First-principles data

Formula; Symmetry; Case; Method; Remark; Result; measured
Re2AlB2; Cmmm; -; DFT-PBE; -; N(E) within ~0.2 eV of EF 0.302 states/eV per atom; -
BAl3N4; No. 215; Hg_B, 1/4 substitution; r2SCAN+D4; -; "theoretical largest energy gap near the Fermi level 3.302 eV; theoretical ε(lowest unoccupied) − ε(highest occupied) 0.000 eV"; -
SrZn2P2; P-3m1; Au substituting for Zn, 1 in 12; AM05; -; substitution energy E_sub 0.83 eV; -
HfZr3O8; P-42m; neutral Zr vacancy (site 1 of 2), 24-atom cell, from the pure elements; MACE-MPA-0+D3(BJ) (machine-learned potential); -; formation energy E_f 15.96 eV; -
wurtzite SiGe; No. 186; Ge_Si^0, simulation box of 36 atoms; PBE0@PBE; -; "theoretical largest energy gap near the Fermi level 1.550 eV; theoretical ε(lowest unoccupied) − ε(highest occupied) 1.550 eV"; Si0.5Ge0.5 (alloy, amorphous): optical gap 1.45 eV (film, hydrogenated a-Si,Ge:H, about 50 at.% Ge, glow discharge, Tauc plot)
α-sodium aluminate; -; Va_Al^0, +1.2% biaxial epitaxial strain on (0001) (ordered-phase indexing), 28-atom simulation cell, elemental phases as reference; LAK; doubtful: it includes the strain energy of another functional's geometry; formation energy E_f 11.95 eV; -
Ga2InN3; No. 36; (100) surface plane, thickness t = 15.0 Å; HSE06@PBE; -; EA 4.74 eV; -
MgZn3O4; Amm2; (010) surface, 4.0 Å film; DFT-PBE; -; "average nearest-neighbor distance 1.928 Å; slab thickness d between the centres of the outermost atoms 2.761 Å; shortest interatomic distance d_min 1.882 Å"; -
Zn2SrN2; No. 10; (110) surface plane, thickness t = 5.1 Å; DFT-PBEsol; -; work function Φ 2.89 eV; -
hafnium titanate; No. 12; (001) surface plane, thickness t = 7.2 Å; DFT-r2SCAN; doubtful: it includes the strain energy of another functional's geometry; γ_surf 1.61 J m⁻²; -
GaN; -; (001) film, about 8 Å thick, with Ti for the outermost Ga; DFT-r2SCAN; -; N(E) within ~0.2 eV of EF 0.402 states/eV per atom; -
GaBPAs; R3m; neutral B-on-P antisite, 28-atom cell; DFT-PBEsol; -; "mean outward displacement of first-shell atoms from the defect site -0.252 Å; maximum atomic displacement in the host lattice 0.369 Å"; -
TiHf3S8; No. 10; -; rev-vdW-DF2; doubtful: it includes the strain energy of another functional's geometry; formation energy from the elements -1.69 eV/atom; -
C54-titanium disilicide; -; (001) surface plane, thickness t = 8.5 Å; DFT-PBEsol; -; N(E) within ~0.2 eV of EF 0.737 states/eV per atom; -
Mg2Sn2As3; R3m; neutral Mg-on-Sn antisite (6-fold site), 28-atom cell, from the pure elements; DFT-PBEsol; doubtful: it includes the strain energy of another functional's geometry; formation energy E_f -0.72 eV; -
Ge2TiSnO6; No. 160; Nb_Ti, 1/4 substitution; DFT-PBE; -; "lattice parameter a 5.698 Å; unit cell dimension c 14.51 Å; ⟨dNN⟩ (dopant site, 6-fold coordination) 2.029 Å; volumetric strain based on volume per atom 1.845 %"; -
Al2Ga2GeO8; No. 12; -; DFT (LDA); doubtful: it includes the strain energy of another functional's geometry; formation energy from the elements -2.57 eV/atom; -
aluminum arsenide; -; -; DFT-PBEsol; -; cell volume per atom 22.9 A^3/atom; volume 22.67 Å³/atom (diffraction)
CdCaF4; No. 12; -; PBEsol+D3; -; theoretical VBM–CBM gap 4.29 eV; -
TiCrAlC; P-3m1; (10-10) surface, 5.1 Å film; DFT-PBEsol; doubtful; N(E) within ~0.2 eV of EF 0.985 states/eV per atom; -
PbGe2SeTe2; P3m1; neutral Se-on-Te antisite (6-fold site), 24-atom cell, from the pure elements; DFT (LDA); doubtful: it includes the strain energy of another functional's geometry; formation energy E_f -0.02 eV; -
strontium lanthanum gallate; No. 107; (100) surface plane, thickness t = 9.6 Å; DFT-PBEsol; -; "average nearest-neighbor distance 2.094 Å; slab thickness d between the centres of the outermost atoms 8.115 Å; shortest interatomic distance d_min 1.898 Å"; -
Mo2SSe2Te; No. 156; Cl_Te, doped at 1 in 4, biaxially strained by +1.6% in the (0001) plane; optB86b-vdW; -; theoretical ε(lowest unoccupied) − ε(highest occupied) 0.000 eV; -
barium aluminum tantalate; No. 225; Va_Ta^0, simulation box of 40 atoms; DFT-PBE; -; "total spin magnetic moment of the cell 5 Bohr magnetons; highest spin moment of any atom 0.418 Bohr magnetons"; -